Calculated properties

C18H12N4 [P-1, #2], external pressure of 1.5 GPa by HSE06+D3 => cell length a 6.283 Å, lattice parameter b 7.219 Å, length of lattice vector c 7.820 Å, D_calc 1.426 g cm⁻³, average nearest-neighbour interatomic distance 1.138 Å, minimum first-shell coordination distance d_min of H 1.080 Å; vs expt.: C18H12N4 (P-1): a = 6.389, b = 7.608, c = 8.311 Å (single crystal, 295 K, single-crystal X-ray diffraction, on the paper's own axes)
inverse Heusler Mn2CoGe [F-43m] by DFT-PBEsol (remark: doubtful) => cell length a 5.648 Å, D_calc 8.903 g cm⁻³, average nearest-neighbour interatomic distance 2.445 Å, minimum first-shell coordination distance d_min of Mn 2.445 Å, maximum distance from Mn to its first-shell neighbors 2.445 Å; vs expt.: a = 5.8 Å (polycrystal, powder XRD)
Bi3Se4 [R-3m] by r²SCAN+D3(BJ) => cell length a 4.321 Å, length of lattice vector c 37.76 Å, D_calc 7.692 g cm⁻³, average nearest-neighbour interatomic distance 2.903 Å, minimum first-shell coordination distance d_min of Bi 2.850 Å, maximum distance from Bi to its first-shell neighbors 3.170 Å; vs expt.: a = 4.22, c = 40.4 Å (diffraction)
La4SnPbO10 [P2/m, #10], uniaxially strained by +3% along [010] by hybrid DFT (HSE06) => cell length a 6.527 Å, lattice parameter b 3.518 Å, length of lattice vector c 9.683 Å, D_calc 7.780 g cm⁻³, average nearest-neighbour interatomic distance 2.244 Å, minimum first-shell coordination distance d_min of Sn 2.038 Å
C4H10N2O4 [P212121], -1% biaxial strain in the (001) plane by HSE06+D3 => cell length a 5.543 Å, lattice parameter b 9.431 Å, length of lattice vector c 11.81 Å, D_calc 1.615 g cm⁻³, average nearest-neighbour interatomic distance 1.092 Å, minimum first-shell coordination distance d_min of H 0.976 Å; vs expt.: C4H10N2O4 (P212121): a = 5.593, b = 9.827, c = 11.808 Å (diffraction, on the paper's own axes)
Ir5CoAl4 [P4/mmm] by DFT-PBEsol => cell length a 2.971 Å, length of lattice vector c 14.98 Å, D_calc 14.17 g cm⁻³, average nearest-neighbour interatomic distance 2.561 Å
In6PAs5 [C222] by DFT (r2SCAN) => cell length a 6.075 Å, lattice parameter b 18.22 Å, length of lattice vector c 6.076 Å, D_calc 5.405 g cm⁻³, average nearest-neighbour interatomic distance 2.613 Å, minimum first-shell coordination distance d_min of In 2.577 Å
urea phase IV (CH4N2O) by rVV10 => cell length a 4.125 Å, lattice parameter b 6.892 Å, length of lattice vector c 4.719 Å, D_calc 1.486 g cm⁻³, average nearest-neighbour interatomic distance 1.084 Å
ordered Hf0.2Zr0.8N [I4/mmm, #139], (110) biaxial strain, ε = +1.5% by DFT (r2SCAN) => cell length a 3.247 Å, length of lattice vector c 23.22 Å, D_calc 8.325 g cm⁻³, average nearest-neighbour interatomic distance 2.269 Å, minimum first-shell coordination distance d_min of Zr 2.272 Å, maximum distance from Zr to its first-shell neighbors 2.355 Å
Co3Ni [P63/mmc, #194] by DFT-PBEsol => cell length a 4.904 Å, length of lattice vector c 3.970 Å, D_calc 9.456 g cm⁻³, average nearest-neighbour interatomic distance 2.436 Å
indium(III) fluoride [R-3c, #167], (0001) biaxial strain, ε = -2% by DFT (r2SCAN) (remark: doubtful: the pseudopotential, basis or grid may have caused an error) => cell length a 5.141 Å, length of lattice vector c 14.91 Å, D_calc 5.014 g cm⁻³; vs expt.: unstrained InF3 (VF3 type, R-3c): a = 5.419, c = 14.43 Å; unstrained InF3 (hexagonal, R-3c): density = 4.39 g/cm³ (298 K)
Pb6SiO8 [F-43m, #216] by hybrid DFT (HSE06) => cell length a 10.68 Å, D_calc 7.630 g cm⁻³, average nearest-neighbour interatomic distance 1.995 Å
Sr2MnReO6 [Fm-3m] by DFT (r2SCAN) (remark: doubtful) => cell length a 7.920 Å, D_calc 6.851 g cm⁻³, average nearest-neighbour interatomic distance 2.122 Å, minimum first-shell coordination distance d_min of Sr 2.800 Å, maximum distance from Sr to its first-shell neighbors 2.800 Å
LaY2Co2B2O3 [I4/mmm, #139] by DFT (r2SCAN) => cell length a 3.524 Å, length of lattice vector c 20.29 Å, D_calc 6.645 g cm⁻³, average nearest-neighbour interatomic distance 2.069 Å
LiSc2OsO6 [P21/c, #14], (001) biaxial strain, ε = +1% by DFT (r2SCAN) => cell length a 5.100 Å, lattice parameter b 5.390 Å, length of lattice vector c 9.037 Å, D_calc 6.003 g cm⁻³, average nearest-neighbour interatomic distance 1.994 Å, minimum first-shell coordination distance d_min of Li 1.982 Å
A15 Cr3Pt [Pm-3n, #223] by DFT (r2SCAN) => cell length a 4.629 Å, D_calc 11.75 g cm⁻³, average nearest-neighbour interatomic distance 2.383 Å, minimum first-shell coordination distance d_min of Cr 2.315 Å, maximum distance from Cr to its first-shell neighbors 2.835 Å; vs expt.: a = 4.706 Å (A15)